First-principles data

BaGe<sub>2</sub>P<sub>2</sub> (P4<sub>2</sub>mc) | HSE06 | theoretical minimum vertical gap between the valence and conduction bands: 1.35 eV | theoretical E<sub>g</sub>^SOC: 1.25 eV
GaTiN<sub>2</sub> (P2/m) | r²SCAN | theoretical minimum vertical gap between the valence and conduction bands: 0.54 eV
Cu<sub>2</sub>AuAsS<sub>4</sub> (I-42m) | HSE06 | theoretical minimum vertical gap between the valence and conduction bands: 0.75 eV
AlMoO4 (Cmmm) | HSE06 | theoretical minimum vertical gap between the valence and conduction bands: 1.86 eV
Ga<sub>5</sub>As<sub>3</sub>P<sub>2</sub> (C2) | HSE06 | theoretical minimum vertical gap between the valence and conduction bands: 1.84 eV | density: 4.82 g/cm³ | energy relative to the most stable decomposition products: 5 meV/atom [experiment: GaAs0.6P0.4 (alloy, F-43m): band gap = 1.91 eV (300 K)]
SrB<sub>4</sub>O<sub>7</sub> (strontium tetraborate) (P4<sub>1</sub>2<sub>1</sub>2) | HSE06 | theoretical minimum vertical gap between the valence and conduction bands: 9.48 eV | density: 4.02 g/cm³ | energy relative to the most stable decomposition products: 8 meV/atom [experiment: SrB4O7 (Pmn21): density = 4 g/cm³]
KNbMoO<sub>6</sub> (P4bm) | HSE06 | theoretical minimum vertical gap between the valence and conduction bands: 1.71 eV
BaZrWN<sub>4</sub> (P2<sub>1</sub>) | r²SCAN | theoretical minimum vertical gap between the valence and conduction bands: 2.81 eV
BaY<sub>2</sub>Te<sub>4</sub> (C2/m) | HSE06 | theoretical minimum vertical gap between the valence and conduction bands: 1.77 eV | theoretical E<sub>g</sub>^SOC: 1.34 eV
Mg<sub>2</sub>VO<sub>3</sub> (C2/m) | r2SCAN+U | theoretical minimum vertical gap between the valence and conduction bands: 2.70 eV
CaCd2Cl6 (Pnnm) | HSE06 | theoretical minimum vertical gap between the valence and conduction bands: 4.84 eV | theoretical E<sub>g</sub>^SOC: 4.71 eV
Pd<sub>2</sub>O(SO<sub>4</sub>) (I-42d) | r2SCAN+rVV10 | theoretical minimum vertical gap between the valence and conduction bands: 0.39 eV
CdFe2Te4 (I-42m) | HSE06 | theoretical minimum vertical gap between the valence and conduction bands: 1.24 eV | theoretical E<sub>g</sub>^SOC: 1.00 eV
Y<sub>2</sub>WN<sub>4</sub> (Fd-3m) | HSE06 | theoretical minimum vertical gap between the valence and conduction bands: 2.18 eV | theoretical E<sub>g</sub>^SOC: 1.89 eV
Ba<sub>2</sub>GeO<sub>3</sub> (R-3m) | r²SCAN | theoretical minimum vertical gap between the valence and conduction bands: 2.25 eV
Na<sub>2</sub>FeO<sub>3</sub> (Cc) | r2SCAN+U | theoretical minimum vertical gap between the valence and conduction bands: 1.32 eV
Cs<sub>2</sub>K<sub>2</sub>LiInSn<sub>3</sub> (Cc) | HSE06 | theoretical minimum vertical gap between the valence and conduction bands: 1.25 eV | theoretical E<sub>g</sub>^SOC: 1.19 eV
Cu<sub>2</sub>CdSiTe<sub>2</sub>Se<sub>2</sub> (Fmm2) | HSEsol | theoretical minimum vertical gap between the valence and conduction bands: 1.18 eV | density: 5.76 g/cm³ | energy relative to the most stable decomposition products: 21 meV/atom
MgCdZnO<sub>3</sub> (Cc) | r²SCAN | theoretical minimum vertical gap between the valence and conduction bands: 1.58 eV
AcNbO<sub>4</sub> (I4<sub>1</sub>/a) | HSE06 | theoretical minimum vertical gap between the valence and conduction bands: 6.07 eV
MnMoTeO<sub>6</sub> (P2<sub>1</sub>2<sub>1</sub>2) | HSE06 | theoretical minimum vertical gap between the valence and conduction bands: 3.32 eV | theoretical E<sub>g</sub>^SOC: 3.22 eV
Mg3Ti2O6 (C2/m) | r2SCAN+U | theoretical minimum vertical gap between the valence and conduction bands: 1.38 eV
rock-salt manganous oxide | HSE06 | theoretical minimum vertical gap between the valence and conduction bands: 3.66 eV
ScMoF<sub>6</sub> (Fm-3m) | HSE06 | theoretical minimum vertical gap between the valence and conduction bands: 4.08 eV